Calculated properties

According to DFT-PBE, bcc cobalt has a volume per atom of 11 Å³/atom. In the lab, Co (Fm-3m) shows a volume of 11.13 Å³/atom (291 K, diffraction).